formula & space group & functional & result & measured \\
\hline
Ti$_{2}$Ni intermetallic & No. 139 & r²SCAN & unit-cell parameter a 2.992 Å; c-axis lattice parameter 9.680 Å; mass density 5.919 g/cm3; mean nearest-neighbour distance 2.605 Å; average distance between Ni and its 8 nearest neighbours 2.605 Å & - \\
L12 Pd$_{3}$Sn & No. 221 & r²SCAN & unit-cell parameter a 4.001 Å; mass density 11.35 g/cm3; mean nearest-neighbour distance 2.829 Å; average distance between Sn and its 12 nearest neighbours 2.829 Å & a = 3.976 Å (single crystal, powder X-ray diffraction) \\
CdAs2 & I4122 & GGA-PBEsol & unit-cell parameter a 7.960 Å; c-axis lattice parameter 4.672 Å; mass density 5.885 g/cm3; mean nearest-neighbour distance 2.533 Å; average distance between Cd and its 4 nearest neighbours 2.692 Å & a = 7.954, c = 4.678 Å, density 5.86 g/cm³ (293 K) \\
ScTi$_{2}$Co intermetallic & No. 11 & r²SCAN & unit-cell parameter a 5.867 Å; unit-cell edge length b 3.071 Å; c-axis lattice parameter 7.684 Å; mass density 4.859 g/cm3; mean nearest-neighbour distance 2.447 Å; ∠(a, c) of the conventional cell 99.74 ° & - \\
Co$_{3}$Pt intermetallic & No. 139 & GGA-PBEsol & unit-cell parameter a 3.610 Å; c-axis lattice parameter 7.176 Å; mass density 13.21 g/cm3; mean nearest-neighbour distance 2.545 Å; average distance between Co and its 12 nearest neighbours 2.547 Å & - \\
AuKCl₄ & C2/c, #15 & HSE & unit-cell parameter a 12.49 Å; unit-cell edge length b 5.821 Å; c-axis lattice parameter 10.12 Å; mass density 3.501 g/cm3; mean nearest-neighbour distance 2.472 Å; ∠(a, c) of the conventional cell 103.1 ° & AuKCl4 (monoclinic, P21/c): density 3.75 g/cm³ \\
scandium indium aluminum nitride Sc$_{2}$InAlN$_{4}$ & No. 6 & r²SCAN & unit-cell parameter a 5.244 Å; unit-cell edge length b 3.435 Å; c-axis lattice parameter 6.015 Å; mass density 4.409 g/cm3; mean nearest-neighbour distance 2.002 Å; ∠(a, c) of the conventional cell 90.15 ° & - \\